{"compound": "intermetallic Au4Sn3", "space_group": "I4/mmm", "method": "r2SCAN+SOC", "density of states N(E) averaged over approximately E_F ± 0.2 eV [states/eV per atom]": 0.326}
{"compound": "hafnium osmium phosphide HfOsP", "space_group": "P-62m", "method": "GGA-PBEsol", "density of states N(E) averaged over approximately E_F ± 0.2 eV [states/eV per atom]": 0.574}
{"compound": "intermetallic PtAgCu3", "space_group": "R3m", "system": "with the lattice vectors of NiAgCu3", "method": "HSE", "density of states N(E) averaged over approximately E_F ± 0.2 eV [states/eV per atom]": 0.260}
{"compound": "TaTi2InB", "space_group": "P4/mmm", "method": "HISS", "density of states N(E) averaged over approximately E_F ± 0.2 eV [states/eV per atom]": 0.476}
{"compound": "hafnium molybdenum silicide HfMoSi", "space_group": "Fmmm", "method": "optB88-vdW", "density of states N(E) averaged over approximately E_F ± 0.2 eV [states/eV per atom]": 0.731}
{"compound": "intermetallic Y2RhPd", "space_group": "Fm-3m", "method": "WC", "density of states N(E) averaged over approximately E_F ± 0.2 eV [states/eV per atom]": 0.533, "average Fermi velocity [10⁵ m/s]": 6.412}
{"compound": "intermetallic TiIrAgGa", "space_group": "F-43m", "system": "with the lattice vectors of TiIrCuGa", "method": "MS0", "density of states N(E) averaged over approximately E_F ± 0.2 eV [states/eV per atom]": 0.692, "average Fermi velocity [10⁵ m/s]": 3.452}
{"compound": "SrPt2B2C", "space_group": "I4/mmm", "method": "AM05", "density of states N(E) averaged over approximately E_F ± 0.2 eV [states/eV per atom]": 0.145}
{"compound": "intermetallic RuPb", "space_group": "Pm-3m", "method": "DFT-LDA", "remark": "doubtful", "density of states N(E) averaged over approximately E_F ± 0.2 eV [states/eV per atom]": 0.295}
{"compound": "magnesium zirconium nitride Mg2ZrN2", "space_group": "P-3m1", "system": "-1% strain applied along the [0001] axis", "method": "LDA (VWN)", "density of states N(E) averaged over approximately E_F ± 0.2 eV [states/eV per atom]": 0.247}
{"compound": "chromium selenide CrSe", "space_group": "P63/mmc", "method": "OFR2", "remark": "not the ground state", "density of states N(E) averaged over approximately E_F ± 0.2 eV [states/eV per atom]": 0.448, "average Fermi velocity [10⁵ m/s]": 3.263, "spin polarization near E_F [%]": 50.83, "maximum local spin moment [Bohr magnetons]": 3.738, "measured": "ordered moment 2.9 μB (powder, for Cr, in the basal plane, neutron diffraction)"}
{"compound": "intermetallic La2CuAl3", "space_group": "Cm", "method": "vdW-DF3-opt2", "density of states N(E) averaged over approximately E_F ± 0.2 eV [states/eV per atom]": 0.515}
{"compound": "FeB-type TiSi", "space_group": "Pnma", "system": "[100], [010] shear strain component = +1.12%", "method": "GGA-PBEsol", "density of states N(E) averaged over approximately E_F ± 0.2 eV [states/eV per atom]": 0.298, "E_strained − E_unstrained [meV/atom]": 0.911, "σ_shear [GPa]": 1.791}
{"compound": "InCu2SiS4", "space_group": "I-42m", "method": "HSE", "density of states N(E) averaged over approximately E_F ± 0.2 eV [states/eV per atom]": 0.216}
{"compound": "intermetallic LaCu2Au", "space_group": "P4/mmm", "system": "with the lattice vectors of LaPd2Au", "method": "HSE", "density of states N(E) averaged over approximately E_F ± 0.2 eV [states/eV per atom]": 0.533, "average Fermi velocity [10⁵ m/s]": 5.401}
{"compound": "intermetallic TiNb2Sn", "space_group": "Ama2", "method": "revTPSS", "density of states N(E) averaged over approximately E_F ± 0.2 eV [states/eV per atom]": 1.497}
{"compound": "L12 VPd3", "system": "+1.5% strain applied along the [111] axis", "method": "GGA-PBEsol", "remark": "not the ground state", "density of states N(E) averaged over approximately E_F ± 0.2 eV [states/eV per atom]": 1.153, "average Fermi velocity [10⁵ m/s]": 2.197, "spin polarization near E_F [%]": 89.66, "maximum local spin moment [Bohr magnetons]": 1.324, "E_strained − E_unstrained [meV/atom]": 3.074, "uniaxial tensile stress (negative in compression) [GPa]": 4.565}
{"compound": "copper zinc lead selenide Cu2ZnPbSe4", "space_group": "I-4", "system": "at p = 6 GPa", "method": "r²SCAN", "density of states N(E) averaged over approximately E_F ± 0.2 eV [states/eV per atom]": 0.186}
{"compound": "LaYSb2B2N2", "space_group": "P4mm", "method": "HSE12s", "density of states N(E) averaged over approximately E_F ± 0.2 eV [states/eV per atom]": 0.235}
{"compound": "titanium molybdenum nitride TiMoN2", "space_group": "I41/amd", "system": "with the lattice vectors of TiNbN2", "method": "GGA-PBEsol", "density of states N(E) averaged over approximately E_F ± 0.2 eV [states/eV per atom]": 0.627}
{"compound": "intermetallic FeCo2Rh", "space_group": "I-4m2", "system": "at p = 4 GPa", "method": "rev-vdW-DF2", "density of states N(E) averaged over approximately E_F ± 0.2 eV [states/eV per atom]": 1.642, "average Fermi velocity [10⁵ m/s]": 2.238, "spin polarization near E_F [%]": 5.98, "maximum local spin moment [Bohr magnetons]": 2.380}
{"compound": "NbSiAs", "space_group": "P4/nmm", "system": "-3% biaxial strain in the (110) plane, other dimensions held", "method": "r2SCAN+rVV10", "density of states N(E) averaged over approximately E_F ± 0.2 eV [states/eV per atom]": 0.167, "E_strained − E_unstrained [meV/atom]": 43.87, "direction-averaged in-plane stress σ_ip (positive for tension) [GPa]": -15.47}
{"compound": "intermetallic MgPt6Sn", "space_group": "P4/mmm", "method": "OFR2", "density of states N(E) averaged over approximately E_F ± 0.2 eV [states/eV per atom]": 0.683}
{"compound": "gold gallium telluride AuGaTe2", "space_group": "P3m1", "method": "DFT-LDA", "density of states N(E) averaged over approximately E_F ± 0.2 eV [states/eV per atom]": 0.635}
{"compound": "barium rhodium gallium arsenide BaRh2GaAs", "space_group": "I4mm", "system": "(100) plane strained biaxially by -1%", "method": "HSE", "density of states N(E) averaged over approximately E_F ± 0.2 eV [states/eV per atom]": 0.204, "E_strained − E_unstrained [meV/atom]": 1.762, "direction-averaged in-plane stress σ_ip (positive for tension) [GPa]": -1.322}
{"compound": "beta-Nb2C", "method": "DFT-LDA", "density of states N(E) averaged over approximately E_F ± 0.2 eV [states/eV per atom]": 0.484}
{"compound": "As4 Ir1 Ni1 Ru2 Sr2", "space_group": "C222", "system": "(010) plane strained biaxially by -3.6%", "method": "vdW-DF3-opt2", "density of states N(E) averaged over approximately E_F ± 0.2 eV [states/eV per atom]": 0.493, "E_strained − E_unstrained [meV/atom]": 23.30, "direction-averaged in-plane stress σ_ip (positive for tension) [GPa]": -5.584}
{"compound": "N2 Nb4 S1 Sn1", "space_group": "P-6m2", "system": "with the lattice vectors of Nb4B2SnS", "method": "rVV10", "density of states N(E) averaged over approximately E_F ± 0.2 eV [states/eV per atom]": 0.833}
{"compound": "Hf1 S2 Te2 W1", "space_group": "P3m1", "method": "r²SCAN", "density of states N(E) averaged over approximately E_F ± 0.2 eV [states/eV per atom]": 0.305}
{"compound": "Ta4InGeN2", "space_group": "P-6m2", "system": "on the lattice of V4InGeN2", "method": "MS-B86bl", "density of states N(E) averaged over approximately E_F ± 0.2 eV [states/eV per atom]": 0.366}
{"compound": "Al3 La1 Si1", "space_group": "I4mm", "method": "OFR2", "density of states N(E) averaged over approximately E_F ± 0.2 eV [states/eV per atom]": 0.408}
{"compound": "intermetallic LaCu", "space_group": "Cmcm", "method": "GGA-PBEsol", "density of states N(E) averaged over approximately E_F ± 0.2 eV [states/eV per atom]": 0.867, "average Fermi velocity [10⁵ m/s]": 2.907, "free-carrier plasma energy averaged over all directions [eV]": 3.325, "direction-averaged resistivity scaling figure of merit (ρ_0λ) [10⁻¹⁶ Ω m²]": 18.67}